Simulation summary

With r2SCAN, we obtain for BeMoN2 in P63/mmc a calculated smallest valence-to-conduction band separation at the same k-point of 1.66 eV. With HSE06, we obtain for trigonal Ba3Ti3O6(BO3)2 in P31m a calculated smallest valence-to-conduction band separation at the same k-point of 4.58 eV. With HSE06, we obtain for tetragonal Sr2RhOsO6 in I4/m a calculated smallest valence-to-conduction band separation at the same k-point of 1.27 eV. Calculations on tetragonal Cs2SrSnI6 in P4/mmm with HSE06 yield a calculated smallest valence-to-conduction band separation at the same k-point of 2.12 eV. Calculations on Cu2CdI4 in I-42m with HSE06 yield a calculated smallest valence-to-conduction band separation at the same k-point of 2.64 eV. With r2SCAN+D4, we obtain for triclinic P4TeS4 in P1 a calculated smallest valence-to-conduction band separation at the same k-point of 1.84 eV. Calculations on double perovskite barium indium tantalate with HSE06 yield a calculated smallest valence-to-conduction band separation at the same k-point of 5.97 eV, a ρ_calc of 7.77 g/cm³ and an E_hull (compound itself excluded from the hull) of -69 meV per atom. With HSE06, we obtain for tetragonal CaBe4CN2 in P4/mmm a calculated smallest valence-to-conduction band separation at the same k-point of 2.22 eV. With HSE06, we obtain for triclinic ordered LaI2.25Br0.75 in P1 a calculated smallest valence-to-conduction band separation at the same k-point of 3.44 eV. With r2SCAN, we obtain for monoclinic MnFeO3 in C2/m a calculated smallest valence-to-conduction band separation at the same k-point of 0.93 eV. Calculations on orthorhombic sodium hydrosulfide in Ama2 with HSE06 yield a calculated smallest valence-to-conduction band separation at the same k-point of 4.37 eV. Experimentally, Cu3AsS4 (I-42m) has a band gap of 1.2 eV. Calculations on luzonite (Cu3AsS4) with HSE06 yield a calculated smallest valence-to-conduction band separation at the same k-point of 0.87 eV. Calculations on tetragonal CsAgCl2 in P4/mmm with r2SCAN yield a calculated smallest valence-to-conduction band separation at the same k-point of 4.03 eV. In the lab, SiO2 (Fd-3m) shows a density of 2.2 g/cm³ (β-cristobalite, high-temperature form). In the lab, SiO2 (P42/mnm) shows an optical gap of 8.75 eV (single crystal, 290 K, optical absorption threshold). Calculations on beta-cristobalite silica in Fd-3m with r2SCAN0 yield a calculated smallest valence-to-conduction band separation at the same k-point of 8.28 eV and a ρ_calc of 2.00 g/cm³. Calculations on cubic Ba2AgP in Fm-3m with HSEsol yield a calculated smallest valence-to-conduction band separation at the same k-point of 0.85 eV and a ρ_calc of 5.71 g/cm³. With r2SCAN, we obtain for monoclinic LiFeSe2 in Pc a calculated smallest valence-to-conduction band separation at the same k-point of 0.68 eV.